ordered AlP0.5Sb0.5 (space group P3m1, trigonal), constrained to the Al2AsSb lattice by DFT-r2SCAN (remark: without LO-TO splitting) → maximum zone-center phonon frequency (no LO-TO splitting) 388 cm^-1
CsCl-type ZnTi by DFT-PBE (remark: without LO-TO splitting) → maximum zone-center phonon frequency (no LO-TO splitting) 222 cm^-1
GeSi5C6 (space group P3m1) by DFT-PBE (remark: without LO-TO splitting) → maximum zone-center phonon frequency (no LO-TO splitting) 908 cm^-1
2H-GaCuO2 (space group P63/mmc) by DFT-PBE (remark: without LO-TO splitting) → maximum zone-center phonon frequency (no LO-TO splitting) 717 cm^-1 [experiment: GaCuO2 (rhombohedral delafossite, R-3m): highest zone-centre phonon = 729 cm⁻¹ (Raman spectroscopy)]
omeiite (OsAs2), +0.5% (010) biaxial strain by DFT-PBEsol (remark: without LO-TO splitting) → maximum zone-center phonon frequency (no LO-TO splitting) 321 cm^-1
CdMgGe2O4 (space group R3m, rhombohedral) by PET-OMat-S (machine-learned potential) (remark: without LO-TO splitting) → maximum zone-center phonon frequency (no LO-TO splitting) 525 cm^-1
anatase-type SnO2 (space group I4_1/amd, tetragonal), -1.5% (100) biaxial strain by DFT-PBEsol (remark: without LO-TO splitting) → maximum zone-center phonon frequency (no LO-TO splitting) 770 cm^-1 [experiment: unstrained SnO2 (rutile, P42/mnm): highest zone-centre phonon = 782 cm⁻¹ (single crystal, B2g)]
In3PAs2 (space group Imm2, orthorhombic) by PET-OMAD-S (machine-learned potential) (remark: without LO-TO splitting) → maximum zone-center phonon frequency (no LO-TO splitting) 309 cm^-1
Zn2SeTe (space group P3m1), +3% shear strain between [1-100] and [0001] by Stillinger-Weber (force field) (remark: without LO-TO splitting) → maximum zone-center phonon frequency (no LO-TO splitting) 315 cm^-1
TaP (space group I4_1md, tetragonal), -3% uniaxial deformation along [100] by DFT-PBEsol (remark: without LO-TO splitting) → maximum zone-center phonon frequency (no LO-TO splitting) 412 cm^-1 [experiment: unstrained TaP (non-centrosymmetric body-centred tetragonal (NbAs type), I41md): highest zone-centre phonon = 410.9 cm⁻¹ (single crystal, 300 K, polarized micro-Raman)]
GaIn2P3 (space group Imm2, orthorhombic), under uniaxial strain of +1.6% in the [010] direction, other dimensions fixed by DFT-PBEsol (remark: without LO-TO splitting) → maximum zone-center phonon frequency (no LO-TO splitting) 350 cm^-1
ordered In0.5Ga0.5Te (space group I222, orthorhombic), -4.5% (001) biaxial strain by DFT-PBE (remark: without LO-TO splitting) → maximum zone-center phonon frequency (no LO-TO splitting) 203 cm^-1
BiBaHg (space group P-6m2, hexagonal) by DFT-PBEsol (remark: without LO-TO splitting) → maximum zone-center phonon frequency (no LO-TO splitting) 106 cm^-1
NbMoRuCo (space group Pmmm) by MACE-MPA-0 (machine-learned potential) (remark: without LO-TO splitting) → maximum zone-center phonon frequency (no LO-TO splitting) 208 cm^-1
Al2GaInN4 (space group P-42m, tetragonal), +0.5% (001) biaxial strain by DFT-PBEsol (remark: without LO-TO splitting) → maximum zone-center phonon frequency (no LO-TO splitting) 664 cm^-1
rock-salt ScN (space group Fm-3m) by DFT (LDA) (remark: without LO-TO splitting) → maximum zone-center phonon frequency (no LO-TO splitting) 317 cm^-1 [experiment: ScN (Fm-3m): highest zone-centre phonon = 340.7 cm⁻¹ (film, spectroscopic ellipsometry)]